Simulation summary

When rhombohedral ZnSrO2 (No. 166) (-2% biaxial strain in the (10-10) plane) is calculated with TASK, the calculated bandgap is 3.8 eV. When ZnSrO2 (Pnma) is measured, the band gap is 3.95 eV (nanostructure, optical absorption edge).
When monoclinic Zn6Cu2Mg (No. 12) is calculated with PBEsol, the electronic DOS in a window of about ±0.2 eV centered on the Fermi energy is 0.286 states/eV per atom.
When monoclinic Hf2TeOH2Br2 (No. 6) is calculated with SevenNet-l3i5+D3(BJ) (machine-learned potential), the atomic volume is 19 Å³/atom.
When tetragonal Sn4Ag3AuBa2 (No. 115) is calculated with AM05, the electronic DOS in a window of about ±0.2 eV centered on the Fermi energy is 0.502 states/eV per atom.
We ran SevenNet-0 (machine-learned potential) on rhombohedral Na2CsP (No. 160) and found that its formation energy is -0.3 eV per atom.
We ran LDA on MnIr3O8 (R-3m) (-1% uniaxial strain along [11-20]) and found that its magnetic moment is 0.2 μ_B/atom.
When TaIr3 (I4/mmm) is calculated with HSEsol, the atomic volume is 14 Å³/atom. Experimentally, TaIr3 (Pm-3m) has a volume of 14.67 Å³/atom (diffraction).
When trigonal CaRbSbCl6 (No. 149) is calculated with PET-OMat-S (machine-learned potential) (remark: without LO-TO splitting), the highest-frequency Γ mode without LO–TO splitting is 244 1/cm.
We ran r2SCAN on cubic FeRbCl3 (No. 221) and found that its electronic DOS in a window of about ±0.4 eV centered on the Fermi energy is 0.832 states/eV per atom, its G_H is 21.96 GPa, its Hill Young's modulus E_H is 55.58 GPa, its largest atomic spin magnetic moment is 3.526 Bohr magnetons, its VRH Poisson's ratio is 0.266 and its polycrystalline longitudinal sound velocity is 4.479 km s⁻¹. In the lab, FeRbCl3 (P63/mmc) shows an ordered moment of 2 μB (for Fe, 1.6 K, neutron powder diffraction).
We ran PET-OMat-S (machine-learned potential) on tetragonal Cu9MnNb2 (No. 123) (remark: not the ground state) and found that its bulk elastic modulus is 139 GPa.
When trigonal AlGa7Te2Se6 (No. 156) is calculated with r2SCAN+D3(BJ), the electron band mass is 0.43 m_e.
When K2AuCuSe2 (C2/m) (+0.75% biaxial strain in the (010) plane) is calculated with r2SCAN, the calculated bandgap is 1.6 eV.